Computed values

According to r2SCAN, Be2B2O5 in Cc has an electronic dielectric permittivity εel (r2SCAN meta-GGA) of 2.96.
As measured, MgF2 (rutile, P42/mnm) has an electronic permittivity of 1.9. According to r2SCAN, MgF2 in Pa-3 has an electronic dielectric permittivity εel (r2SCAN meta-GGA) of 2.05.
According to r2SCAN, Al₃GaSb₄ in #121 has an electronic dielectric permittivity εel (r2SCAN meta-GGA) of 11.15.
At the r2SCAN level, La2Ac4O6Te3 in Fmmm shows an electronic dielectric permittivity εel (r2SCAN meta-GGA) of 5.81.
At the r2SCAN level, AsGaHI in #156 shows an electronic dielectric permittivity εel (r2SCAN meta-GGA) of 6.63.
At the r2SCAN level, TlGaO2 in Ima2 shows an electronic dielectric permittivity εel (r2SCAN meta-GGA) of 5.24.
At the r2SCAN level, Al₂CuNaTe₄ in #5 shows an electronic dielectric permittivity εel (r2SCAN meta-GGA) of 6.91.
According to r2SCAN, Al₂GeN₄Zn in #111 has an electronic dielectric permittivity εel (r2SCAN meta-GGA) of 4.89.
At the r2SCAN level, F₆HgSn in #148 shows an electronic dielectric permittivity εel (r2SCAN meta-GGA) of 2.45.
At the r2SCAN level, lithium niobite (LiNbO₂) in #160 shows an electronic dielectric permittivity εel (r2SCAN meta-GGA) of 8.17.
Experiment gives BaZrO3 (Pm-3m) an electronic permittivity of 4. At the r2SCAN level, cubic perovskite BZO shows an electronic dielectric permittivity εel (r2SCAN meta-GGA) of 4.48.
At the r2SCAN level, germanium(IV) sulfide (GeS₂) in #122 shows an electronic dielectric permittivity εel (r2SCAN meta-GGA) of 5.32.
At the r2SCAN level, B₂Ba₃O₁₂Ti₃ in #189 shows an electronic dielectric permittivity εel (r2SCAN meta-GGA) of 4.59.
According to r2SCAN, BaLu₂O₄ in #62 has an electronic dielectric permittivity εel (r2SCAN meta-GGA) of 4.11.
At the r2SCAN level, strontium aluminum niobate (Sr₂AlNbO₆) in #225 shows an electronic dielectric permittivity εel (r2SCAN meta-GGA) of 4.24.
According to r2SCAN, As₄BaCs₄O₁₂Sr₃ in #143 has an electronic dielectric permittivity εel (r2SCAN meta-GGA) of 3.15.
According to r2SCAN, AlNOZn in #160 has an electronic dielectric permittivity εel (r2SCAN meta-GGA) of 4.15.
At the r2SCAN level, C₃CaMg₂O₉ in #9 shows an electronic dielectric permittivity εel (r2SCAN meta-GGA) of 2.64.
At the r2SCAN level, HKN₃ in #1 shows an electronic dielectric permittivity εel (r2SCAN meta-GGA) of 2.14.
At the r2SCAN level, InGa2AlSb4 in P-42m shows an electronic dielectric permittivity εel (r2SCAN meta-GGA) of 13.83.
According to r2SCAN, Ge₃O₈Zn₂ in #212 has an electronic dielectric permittivity εel (r2SCAN meta-GGA) of 3.68.
According to r2SCAN, disodium trisulfide (Na₂S₃) in #62 has an electronic dielectric permittivity εel (r2SCAN meta-GGA) of 4.44.
At the r2SCAN level, HfMg₄N₄ in #2 shows an electronic dielectric permittivity εel (r2SCAN meta-GGA) of 5.28.
According to r2SCAN, Be₅CO₅ in #8 has an electronic dielectric permittivity εel (r2SCAN meta-GGA) of 4.53.
At the r2SCAN level, BaBiCs in #62 shows an electronic dielectric permittivity εel (r2SCAN meta-GGA) of 6.82.
At the r2SCAN level, indium orthotantalate (InTaO₄) in #109 shows an electronic dielectric permittivity εel (r2SCAN meta-GGA) of 4.64.
At the r2SCAN level, NNbO₃Zr in #2 shows an electronic dielectric permittivity εel (r2SCAN meta-GGA) of 6.80.
At the r2SCAN level, KCuAl2Te4 in I-4 shows an electronic dielectric permittivity εel (r2SCAN meta-GGA) of 7.49.
At the r2SCAN level, AgMgBeAlTe4 in I-4 shows an electronic dielectric permittivity εel (r2SCAN meta-GGA) of 6.72.
In the lab, MoS2 (P63/mmc) shows an electronic permittivity of 15.2 (single crystal, in the basal plane, oscillator fit to polarized infrared reflectance). At the r2SCAN level, 3R-MoS2 in R3m shows an electronic dielectric permittivity εel (r2SCAN meta-GGA) of 11.78.
According to r2SCAN, Cs₃Hf₂KO₆ in #193 has an electronic dielectric permittivity εel (r2SCAN meta-GGA) of 3.80.
According to r2SCAN, BeAl3As3Te in R3m has an electronic dielectric permittivity εel (r2SCAN meta-GGA) of 7.97.